Calculated properties

Crystal, Symmetry, System, Method, Remark, Result, lab value
rock salt ZrN, -, -, r²SCAN, -, second-order elastic constant C33 556.6 GPa; second-order elastic constant C44 124.1 GPa; Poisson's ratio (Hill) 0.249; vL (polycrystal) 8.094 km s⁻¹; S-wave velocity of the polycrystalline material 4.678 km s⁻¹; θD from elastic constants 674.2 K, "C44 138 GPa (295 K, neutron scattering), Poisson's ratio 0.25, Debye temperature 515 K (calorimetric)"
GaInY2O6, "R3, #146", at 4 GPa, GGA-PBEsol, doubtful, mh* (harmonic average over directions) 2.770 m_0, -
AlIn3P4, P-43m, -, GW (G₀W₀@PBE), -, theoretical band gap 2.00 eV, "AlIn3P4 (alloy, P63mc): band gap 2.05 eV (nanostructure, 300 K, cathodoluminescence)"
In2Sc2YN5, "Immm, #71", -, r²SCAN, without LO-TO splitting, highest phonon wavenumber at q = 0 (without LO–TO splitting) 607 cm-1, -
Nb3TaO8, "Cmmm, #65", +2% biaxial strain in the (001) plane, GGA-PBEsol, -, volume per atom 11.9 Å^3/atom, -
Ag2PdGeO4, I-4m2, -, AM05, -, E_f -0.48 eV atom⁻¹, -
Ga10Os2Eu, "Cmcm, #63", -, PBE+U, -, net spin moment 0.00 Bohr magnetons per atom, -
AlYO3, "R32, #155", -, DFT-LDA, doubtful: it includes the strain energy of another functional's geometry, E_f -3.47 eV atom⁻¹, "AlYO3 (perovskite, Pnma): formation enthalpy -1813.4 kJ/mol, or -3.7589 eV/atom (298 K)"